Calculations on the cobalt (0001) surface (P6/mmm, hexagonal) (8.8 Å thick) with DFT (r2SCAN) yield a WF of 4.9 eV. Measurements on Co (hcp, P63/mmc) find a work function of 5.1 eV ((0001) face, 300 K, photoemission).